Calculated properties

| crystal | space group | system | method | result | experiment |
|---|---|---|---|---|---|
| ordered Ba0.5Ca2.5SrTa2O9 | P-6 | - | r²SCAN | mean electronic relative permittivity 3.434; long-wavelength refractive index (mean over directions) 1.853; birefringence (extraordinary less ordinary index) -0.123 | - |
| platinum dioxide | P6_3mc | -1% biaxial strain in the (0001) plane | r2SCAN+D3(BJ) | calculated band gap 1.75 eV | PtO2 (P-3m1): band gap = 1.3 eV (film, optical) |
| La2ZnAl3 | R-3m | - | r²SCAN | volume 21.9 Å³ per atom | - |
| Pd10CoNi | I4/mmm | - | PBEsol | elastic constant C13 175.1 GPa; elastic constant C33 260.6 GPa; elastic constant C44 98.19 GPa; largest spin moment on one atom 2.130 μB; Poisson's ratio (Hill average) 0.343; longitudinal speed of sound in a polycrystal 5.068 km/s | - |
| Sn3CGe2 | I-4m2 | - | LDA | calculated band gap 0.00 eV | - |
| CdCa2AsSb | Cmc2_1 | - | r²SCAN | lowest optical phonon at the zone centre (negative if imaginary) 54.71 cm⁻¹ | - |
| Sr2IrRuFe2Si4 | C222 | - | PBEsol+DMFT | largest lasting moment of a d shell in the paramagnet 0.791 μB; largest instantaneous moment of a d shell 1.867 μB; mass enhancement of the quasiparticles 1.663 | - |
| ZnCuAuTi | F-43m | - | HSE06 | calculated band gap 0.00 eV | - |